Simulation summary

[r2SCAN+rVV10] LuO₆TaZr in P4₂nm: computed E_gap = 3.91 eV
[r2SCAN+D3(BJ)] InNbO4 in Pnc2, +2.4% biaxial strain in the (001) plane (remark: without LO-TO splitting): ω_max(Γ) = 821 1/cm [measured: unstrained InNbO4 (P2/c): highest zone-centre phonon 817 cm⁻¹ (powder, Raman spectroscopy)]
[optB86b-vdW+U+SOC] BGd₂ in R3̄m: computed E_gap = 0.00 eV
[DFT (LDA)] As₂LaPt₂Sr in P3̄m1: average DOS within approximately ±0.2 eV of the Fermi level = 0.326 states/eV per atom
[hybrid DFT (HSE06)] Ge2SSeTe2 in P3m1: average DOS within approximately ±0.2 eV of the Fermi level = 0.588 states/eV per atom
[hybrid DFT (HSE06)] InSi₂Ti₃ in P4/mmm: average DOS within approximately ±0.2 eV of the Fermi level = 0.368 states/eV per atom
[DFT (r2SCAN)] AlPt₆Ti in P4/mmm: average DOS within approximately ±0.2 eV of the Fermi level = 0.486 states/eV per atom
[DFT (r2SCAN)] Ti2Ga3N5 in Imm2, on the lattice of Sc2Ga3N5: average DOS within approximately ±0.2 eV of the Fermi level = 0.311 states/eV per atom